Pr2B5 (C2/c): theory against experiment

Volume
- calculated, r2SCAN: 13.95 Å³/atom
- experiment: 13.57 Å³/atom (diffraction)